Simulation summary

Pr2MoB2O9 [P-1] / r²SCAN+rVV10 / heat of formation: -3.0 eV/atom
chromium(III) tantalate (CrTaO4) [I41md] / r²SCAN+U / heat of formation: -2.9 eV/atom
Ti4Co3 [R-3] / r2SCAN meta-GGA / heat of formation: -0.3 eV/atom
ScTiSb [P4/nmm] / r²SCAN+rVV10 / heat of formation: -0.8 eV/atom
trechmannite (AgAsS2) / r²SCAN+rVV10 / heat of formation: -0.2 eV/atom
Y4SnTe3 [Cmmm] / DFT-LDA / heat of formation: -1.3 eV/atom
RbKP3 [Fmmm] / r2SCAN meta-GGA / heat of formation: -0.6 eV/atom
PtTh3Te2 [C2/m] / r²SCAN+rVV10 / heat of formation: -1.3 eV/atom
X2-scandium monosilicate / r²SCANh / heat of formation: -3.6 eV/atom
TaMoN [P4/nmm] / GGA-PBEsol / heat of formation: -0.9 eV/atom
CaPdIn2 [Cmcm] / r²SCAN+rVV10 / heat of formation: -0.7 eV/atom
SiTeS [P21/c] / HSE06+D3 / heat of formation: -0.4 eV/atom
CaWO4 [I41/a] / r²SCAN+rVV10 / heat of formation: -2.9 eV/atom; vs measured: formation enthalpy = -1645 kJ/mol (298 K, Barin's thermochemical tables)
HfZrSeS5 [Pm] / r²SCAN+rVV10 / heat of formation: -1.4 eV/atom
BEL (La2Be2O5) [C2/c] / HSEsol / heat of formation: -3.3 eV/atom
Mg4HgS5 [R3m] / r²SCANh / heat of formation: -1.4 eV/atom
Sr3Ir [Cmcm] / rev-vdW-DF2 / heat of formation: -0.2 eV/atom
Ba2RhCu [P63/mmc] / vdW-DF3-opt2 / heat of formation: -0.2 eV/atom
Cu2GeTe2S [Cc] / r²SCAN+rVV10 / heat of formation: -0.1 eV/atom
NaInS2 [R-3m] / r²SCAN+rVV10 / heat of formation: -1.1 eV/atom
AgPbI3 [Cmc21] / HSE06+D3 / heat of formation: -0.5 eV/atom
CaNb3O6 [Immm] / r²SCAN+rVV10 / heat of formation: -2.9 eV/atom
CaPbO3 [Pnma] / r2SCAN meta-GGA / heat of formation: -1.9 eV/atom
Zn3Hf2O7 [Cmc21] / HSE06 hybrid DFT / heat of formation: -2.5 eV/atom
Ca3La3(BO3)5 [P63mc] / r2SCAN meta-GGA / heat of formation: -3.3 eV/atom
Hg2GeSiP4 [I-4] / r2SCAN meta-GGA / heat of formation: -0.1 eV/atom
HfRuSi [P-62m] / r2SCAN meta-GGA / heat of formation: -1.0 eV/atom
Ho2InTe [Fm-3m] / r²SCAN+rVV10 / heat of formation: -0.7 eV/atom
TiVO4 [C2221] / r²SCAN+U / heat of formation: -2.9 eV/atom
SrSmAlO4 [I4mm] / r2SCAN meta-GGA / heat of formation: -3.4 eV/atom
Ca3Bi4 [Cmcm] / r2SCAN meta-GGA / heat of formation: -0.8 eV/atom
Sr5Ta4O15 [P-3m1] / HSE06 hybrid DFT / heat of formation: -3.1 eV/atom